Computed values

KNaSn2I6 (R3) by r2SCAN+rVV10 -> volume 42 Å³/atom
ZnGe<sub>2</sub>As<sub>3</sub> (Cc) by r²SCAN -> volume 23 Å³/atom
In<sub>2</sub>La<sub>5</sub>Ge<sub>2</sub> (Cmce) by r²SCAN -> volume 31 Å³/atom
Sr2Cu3Ga5 (P-4m2) by r²SCAN -> volume 19 Å³/atom
C<sub>30</sub>H<sub>34</sub> (P-1) by r2SCAN+rVV10 -> volume 8 Å³/atom; vs lab value: volume 9.25 Å³/atom (293 K, diffraction)
SnAu<sub>3</sub>Ba (I4mm) by r²SCAN -> volume 26 Å³/atom
AlFeVC (P-3m1) by r²SCAN -> volume 11 Å³/atom
IrRb<sub>2</sub>CsCl<sub>6</sub> (Pmmn) by r2SCAN+rVV10 -> volume 34 Å³/atom
Zr<sub>2</sub>MgAg<sub>2</sub>F<sub>14</sub> (C2/m) by r²SCAN -> volume 14 Å³/atom
Ti<sub>2</sub>AcNaO<sub>6</sub> (Imm2) by r²SCAN -> volume 12 Å³/atom
GaCo<sub>5</sub>Ti<sub>2</sub>B<sub>2</sub> (P4/mbm) by r²SCAN -> volume 10 Å³/atom
CuRbS (Pnma) by r2SCAN+rVV10 -> volume 32 Å³/atom
CeLiCsTe<sub>3</sub> (P2<sub>1</sub>/m) by r2SCAN+rVV10 -> volume 38 Å³/atom
Cu<sub>2</sub>BaAs<sub>2</sub> (P4/nmm) by r²SCAN -> volume 20 Å³/atom
NiPd2Cu (P4/mmm) by r²SCAN -> volume 13 Å³/atom
Co<sub>11</sub>Y<sub>3</sub>B<sub>4</sub> (P6/mmm) by r²SCAN -> volume 12 Å³/atom